CoSn2 (I4/mcm), Cu_Co, 1/8 substitution / PBEsol / substitution energy: 0.46 eV
MgTaRu2 (Fm-3m), (110) surface, 8.8 Å film / r2SCAN / density of electronic states g(E) within roughly 0.2 eV on either side of the Fermi level: 0.718 states/eV per atom
Pd2CuSn (P4/mmm), V_Cu⁰, 32 atoms per supercell, pure elements as reference / OFR2 (remark: doubtful: it includes the strain energy of another functional's geometry) / E_form: 0.36 eV
Hg3STe2 (Imm2), (010) slab, thickness t = 20.1 Å / r2SCAN+rVV10 (remark: doubtful: it includes the strain energy of another functional's geometry) / specific surface energy: 0.24 J m-2
BaWN3 (P1), V_N⁰ (site 4 of 6), 30-atom host supercell / HSE06 / calculated largest eigenvalue gap in the neighborhood of the Fermi level: 1.351 eV / calculated highest occupied to lowest unoccupied eigenvalue gap: 0.000 eV
SrHgPb (P63mc), (11-20) slab, thickness t = 7.5 Å / PBEsol (remark: doubtful: this method may have relaxed the cell to another structure than the given one) / density of electronic states g(E) within roughly 0.2 eV on either side of the Fermi level: 0.476 states/eV per atom
rock-salt TiN (Fm-3m) / LDA (VWN) / density of electronic states g(E) within roughly 0.4 eV on either side of the Fermi level: 0.422 states/eV per atom
MgSc4PdCu2 (R-3m), (11-20) slab, thickness t = 11.7 Å / HSE12s / calculated E_g: 0.00 eV
Ag2CuAl2 (Imm2), (010) slab, thickness t = 5.6 Å / PBEsol / specific surface energy: 1.36 J m-2
U2Ni3Al (P63/mmc) / HSE06 / net magnetization: 0.66 Bohr magnetons per atom
ordered Ta0.25Nb0.75Ru (I4/mmm) / r2SCAN / ΔE_f: -0.27 eV per atom
AgNCO (Cmcm), Si_O, 1/8 substitution / HSE06+D3 / calculated largest eigenvalue gap in the neighborhood of the Fermi level: 0.941 eV / calculated highest occupied to lowest unoccupied eigenvalue gap: 0.939 eV / total magnetic moment per cell: 2 μ_B / maximum atom-resolved spin moment: 0.361 μ_B [experimental value: undoped AgNCO (Cmcm): optical gap 4.0 eV (optical)]